formula & symmetry & system & theory & remark & result & experiment \\
\hline
monoclinic FeBiTe & #14 & - & DFT-HSE06 & - & Bi-site bond length averaged over the 3 nearest neighbours 2.698 Å & - \\
tetragonal Ba2Ag2SeTeF2 & #99 & +1.5% (100) biaxial strain & PBEsol+D3(BJ) & - & atomic volume 22.1 Å3/atom & - \\
trigonal NaIrSe2 & #164 & - & GAM & - & atomic volume 21.7 Å3/atom & - \\
monoclinic InSnI2Br & #8 & - & DFT-PBEsol & - & aggregate shear-wave velocity VS 1.102 km/s; θD from elastic constants 108.8 K & - \\
monoclinic K2HOCl & #11 & - & MACE-MPA-0 (machine-learned potential) & - & atomic volume 22.0 Å3/atom & - \\
L12 CrNi3 & #221 & under uniaxial strain of +1% in the [001] direction & AM05 & - & electronic density of states near the Fermi level (within about 0.2 eV) 1.130 states/eV per atom; average Fermi velocity 2.063 10⁵ m/s; spin polarisation near the Fermi level 81.84 %; maximum local spin moment 2.055 μB; E_strained − E_unstrained 0.691 meV/atom; axial stress under uniaxial loading (tensile positive) 2.081 GPa & - \\
tetragonal SrCa2LaNi & #123 & - & PBEsol+DMFT & - & largest local d moment surviving at long times in the paramagnet 0.024 μB; maximum instantaneous local moment of a d shell 0.922 μB; quasiparticle mass enhancement factor m*/mb 1.023 & - \\
cubic Pd3Ge & #221 & in the Pd3Sn lattice & DFT-HSE06 & - & electronic density of states near the Fermi level (within about 0.2 eV) 0.258 states/eV per atom; average Fermi velocity 2.763 10⁵ m/s & - \\
tetragonal AlSb & #136 & - & DFT-HSE06 & without LO-TO splitting & highest Γ-point phonon frequency 336 cm⁻¹ & AlSb (F-43m): highest zone-centre phonon 319 cm⁻¹ (infrared reststrahlen reflectivity) \\
orthorhombic Ta2PtPd & #65 & +0.5% (001) biaxial strain & DFT-HSE06 & - & atomic volume 16.1 Å3/atom & - \\
hexagonal LuNbN2 & #194 & - & HISS & - & atomic volume 11.5 Å3/atom & - \\
orthorhombic CN6O & #62 & pressure: 2 GPa & HSE06+D3(BJ) & - & atomic volume 12.0 Å3/atom & CN6O (Pnma) at ambient pressure: volume 13.58 Å³/atom (150 K, diffraction) \\
Ta2O5 & Pmmn & +3% uniaxial strain along [010], other dimensions held & GW (G0W0 from r²SCAN) & - & computed minimum direct energy gap 4.267 eV & unstrained Ta2O5 (Amm2): band gap 4.0 eV (powder, diffuse reflectance) \\
SrIrZn2 & R3m & - & DFT-HSE06 & - & E_f -0.31 eV per atom & - \\
LaAlSn & P-6m2 & - & DFT-r2SCAN & - & lowest optical-branch frequency at the BZ center (negative for an imaginary mode) -62.60 cm⁻¹ & - \\
hexagonal HfSi2 & #180 & - & r²SCAN+rVV10 & - & computed E_gap 0.00 eV & HfSi2 (Cmcm): band gap 0 eV (metallic, no gap) \\
orthorhombic RbKAuBi & #40 & - & r²SCAN+D3(BJ)-ATM & - & atomic volume 36.5 Å3/atom & - \\
tetragonal CaZnCu & #129 & - & AM05 & doubtful: it includes the strain energy of another functional's geometry & E_f -0.13 eV per atom & - \\
orthorhombic Cs2PtCl2Br2 & #25 & - & DFT-HSE06 & without LO-TO splitting & highest Γ-point phonon frequency 309 cm⁻¹ & - \\
orthorhombic TaPt2 & #71 & - & rVV10 & - & electronic density of states near the Fermi level (within about 0.2 eV) 0.578 states/eV per atom; average Fermi velocity 5.549 10⁵ m/s & - \\
cubic Mg2LaAg & #216 & - & MS0 & - & electronic density of states near the Fermi level (within about 0.2 eV) 0.506 states/eV per atom; average Fermi velocity 3.582 10⁵ m/s & - \\
orthorhombic Hf2ZrGa3 & #65 & +0.75% (001) biaxial strain & DFT-r2SCAN & - & lowest optical-branch frequency at the BZ center (negative for an imaginary mode) 108.9 cm⁻¹ & - \\
orthorhombic Ca3SeC3 & #65 & under uniaxial strain of +1% in the [010] direction & DFT-HSE06 & - & computed E_gap 1.02 eV & - \\
rhombohedral Al5P3BiSb & #160 & under +1.8% shear between [1-100] and [0001] & HISS & - & E_strained − E_unstrained 0.876 meV/atom; tangential stress 0.646 GPa & - \\
tetragonal KCaP & #129 & - & DFT-r2SCAN & doubtful & orientationally averaged effective hole mass (harmonic average) 0.748 m₀ & - \\
tetragonal CaCdSi2N4 & #82 & - & DFT-PBEsol & - & electron effective mass 0.33 m₀ & - \\
triclinic Sr2TlInBrCl5 & #1 & - & DFT-PBEsol & - & mean electronic dielectric constant ε∞ 3.322; polarization-averaged long-wavelength refractive index 1.823 & - \\
BeCd2Se3 & P3m1 & - & DFT (LDA) & - & atomic volume 23.3 Å3/atom & - \\
orthorhombic ordered Ta2W0.5Mo0.5Cu & #38 & - & DFT-r2SCAN & - & computed E_gap 0.00 eV & - \\
tetragonal Cs2RhClBr5 & #107 & - & DFT-r2SCAN & - & net magnetic moment μ 0.11 Bohr magnetons per atom & - \\
cubic NaCu3TiS4 & #215 & - & DFT-r2SCAN & - & atomic volume 19.7 Å3/atom & - \\
Fr2CdTe2 & Ibam & - & PET-MAD-S 1.6 (machine-learned potential) & without LO-TO splitting & highest Γ-point phonon frequency 151 cm⁻¹ & - \\